Calculated properties

Task: estimate the DFT-LDA result for Sn2Si3Ge3 in Pm, No. 6 (-1% [001] uniaxial strain).
Answer: strain-induced change in total energy 0.868 meV/atom and σ (uniaxial, tension positive) -1.040 GPa

Task: estimate the r2SCAN+D3(BJ) result for SrLa2SnO6 in R3.
Answer: mean electronic dielectric constant ε∞ 4.010, static refractive index n(0) averaged over directions 2.002 and ne − no -0.065

Q: What does r2SCAN+rVV10 give for W2PtNi in Pmm2, No. 25?
A: The density of electronic states g(E) within roughly 0.2 eV on either side of the Fermi level is 0.628 states/eV per atom and the avg. Fermi velocity vF is 3.978 10⁵ m/s.

Q: What does SevenNet-0 (machine-learned potential) give for ScNi2Ga2 in I4/mmm, No. 139 (remark: without LO-TO splitting)?
A: The highest phonon wavenumber at q = 0 (without LO–TO splitting) is 276 1/cm.

Task: estimate the PBEsol+D3(BJ) result for silicon disulfide in Pna21, No. 33 (remark: doubtful: it includes the strain energy of another functional's geometry).
Answer: energy relative to the I-42d phase 23.78 meV/atom

Q: What does PET-OMat-S (machine-learned potential) give for Y3Pd2Al in P4/mmm, No. 123?
A: The second-order elastic constant C44 is 37.34 GPa, the νH is 0.313, the polycrystalline longitudinal sound velocity is 4.389 km/s, the transverse wave speed cT in a polycrystalline solid is 2.289 km/s and the Debye temperature from elastic constants is 270.4 K.

Task: estimate the PET-OMAD-S (machine-learned potential) result for CaMg5Sb4 in P-3m1, No. 164.
Answer: bulk modulus B0 42 GPa

Task: estimate the WC result for Sc4Cu3Ag in Im-3m, No. 229.
Answer: calculated bandgap 0.00 eV

As measured, In0.5Al0.5P (zincblende random alloy, F-43m) has a smallest direct gap of 2.6 eV (film, low-temperature optical absorption).
Task: estimate the HSE06 hybrid DFT result for CuPt-ordered InAlP2 in R3m (at 1.5 GPa).
Answer: calculated bandgap 2.02 eV

Q: What does DFT-LDA give for NbOsBi in F-43m (remark: doubtful: the gap is so narrow that the bands may be inverted)?
A: The electron effective mass m* is 0.31 m₀.

Q: What does r2SCAN-L give for AlZr2Au3 in P4/mmm, No. 123 (in the unit cell of MgZr2Au3)?
A: The density of electronic states g(E) within roughly 0.2 eV on either side of the Fermi level is 0.798 states/eV per atom.

Task: estimate the WC result for calcium gallate in Fd-3m, No. 227.
Answer: hole eff. mass (directional harmonic avg.) 3.534 m₀

Q: What does HSE06 hybrid DFT give for TaPd in P4/nmm, No. 129 (-1.6% [100] uniaxial strain)?
A: The density of electronic states g(E) within roughly 0.2 eV on either side of the Fermi level is 0.372 states/eV per atom, the avg. Fermi velocity vF is 5.915 10⁵ m/s, the strain-induced change in total energy is 2.168 meV/atom and the σ (uniaxial, tension positive) is -2.667 GPa.

Q: What does r2SCAN meta-GGA give for Sr2CaAl3 in P4/mmm, No. 123 (in the unit cell of Sr2CaMg3)?
A: The nearest-neighbor distance averaged over all atoms is 3.430 angstrom and the mean first-shell distance ⟨R⟩ for the Al site is 3.736 angstrom.

Task: estimate the r2SCAN+rVV10 result for ZnIn4P4Se in R3m.
Answer: volume 25.0 Å3/atom

Q: What does HSE06 hybrid DFT give for Ga2Al3O8 in C2/m, No. 12 (ε_biax = -1% in the (010) plane)?
A: The volume is 9.6 Å3/atom.

Task: estimate the DFT (PBEsol) result for InGaAl3Sb5 in R3m, No. 160 (remark: doubtful: the gap is so narrow that the bands may be crossed or inverted).
Answer: calculated bandgap 0.13 eV

Q: What does DFT (PBEsol) give for Pt7Ni2 in P-31m (at 5 GPa)?
A: The net magnetic moment μ is 0.35 μB per atom.

Q: What does HSE06 hybrid DFT give for Ag2Zn in I4/mmm, No. 139 ((100)-plane biaxial strain: +2.4%, cell clamped out of plane)?
A: The density of electronic states g(E) within roughly 0.2 eV on either side of the Fermi level is 0.247 states/eV per atom, the avg. Fermi velocity vF is 13.35 10⁵ m/s, the strain-induced change in total energy is 10.24 meV/atom and the mean in-plane stress (negative in compression) is 3.854 GPa.

Q: What does MACE-MPA-0 (machine-learned potential) give for Ba2O2Te in C2/m, No. 12?
A: The bulk modulus B0 is 46 GPa.

Task: estimate the DFT-LDA result for MgZn4S5 in I-4, No. 82.
Answer: formation energy from the elements -1.10 eV/atom

Task: estimate the MN12-SX result for AgBi3S6 in P-1 (+1.6% uniaxial strain along [010], other dimensions held).
Answer: calculated bandgap 0.00 eV

Q: What does DFT-LDA give for barium orthosilicate in I4/mmm, No. 139?
A: The calculated lowest direct bandgap is 3.189 eV.

Task: estimate the PET-OMAD-S (machine-learned potential) result for Mg4HgSTe4 in R3m, No. 160.
Answer: formation energy from the elements -0.76 eV/atom